Heusler FeCo2Ge; DFT-LDA; total magnetic moment per atom: 1.33 μB per atom; vs experimental value: saturation moment per atom = 1.385 μB (full-Heusler)
MoW2N3 (space group P-62c); PET-MAD-S 1.6 (machine-learned potential); lowest zone-centre optic mode frequency (negative when imaginary): 84.65 1/cm
LiI (space group P63mc); DFT (PBEsol); Hill shear modulus: 4.60 GPa; VRH Young's modulus: 12.59 GPa; C11: 22.13 GPa; C12: 13.26 GPa; C13: 12.19 GPa; vs experimental value: LiI (NaCl structure, Fm-3m): shear modulus = 10.89 GPa (polycrystal, 298 K, Voigt-Reuss-Hill average of single-crystal constants, from single-crystal elastic constants), Young's modulus = 27.45 GPa (polycrystal, 298 K, Voigt-Reuss-Hill average of single-crystal constants, from single-crystal elastic constants)
ordered Sn0.25Ge0.75Se (space group Pm, no. 6); GLLB-SC; CBM effective mass: 0.24 m_0
rock-salt CaTe (space group Fm-3m), -1% uniaxial strain along [001]; PET-MAD-S 1.6 (machine-learned potential); energy difference ΔE with respect to the unstrained lattice: 0.864 meV/atom; applied uniaxial stress (σ > 0 for tension): -0.879 GPa
Ta2HfN3 (space group P-6m2, no. 187); LDA (VWN); density of states within about 0.4 eV of the Fermi energy: 0.356 states/eV per atom
Fe6HgO8 (space group Fm-3m); r2SCAN meta-GGA; highest spin magnetic moment among all atomic sites: 3.450 Bohr magnetons
NaSrP (space group P-62m, no. 189), (0001) in-plane biaxial strain of -1%; DFT (PBE); calculated lowest direct bandgap: 1.309 eV
CdSiSeTe2, freestanding sheet, uniaxial strain ε_yy = -0.5%, y in-plane and ⊥ shortest lattice vector; WC (remark: doubtful); density of states within about 0.2 eV of the Fermi energy: 0.371 states/eV per atom
CuFeCl4 (space group Cmmm, no. 65); revPBE; total magnetic moment per atom: 0.72 μB per atom
In4Ga4P5As3 (space group Cm); SevenNet-l3i5 (machine-learned potential) (remark: without LO-TO splitting); highest Γ-point phonon frequency: 329 1/cm
CsCl-type CuZr, (111) in-plane biaxial strain of +3%; LDA (VWN); calculated band gap: 0.00 eV
InAl2N3 (space group Cmc2_1, no. 36), (001) in-plane biaxial strain of +1%; DFT (PBE); CBM effective mass: 0.24 m_0
Ti4C3 (space group R-3m, no. 166), (10-10) in-plane biaxial strain of +3%; DFT (PBEsol); a-axis lattice constant: 3.431 Å; c lattice constant: 24.95 Å; crystallographic density D_x: 4.305 g cm⁻³; ⟨d_NN⟩: 2.061 Å; minimum first-shell coordination distance d_min of C: 2.023 Å; first-shell C bond distance (max.): 2.260 Å
InGaAl2O6 (space group Cm), -1.5% biaxial strain in the (100) plane; DFT (PBE); energy difference ΔE with respect to the unstrained lattice: 4.273 meV/atom; average in-plane normal stress (+ tensile, − compressive): -3.977 GPa
GeYSbTe4, freestanding sheet; DFT (PBE) (remark: doubtful); ionization energy: 5.99 eV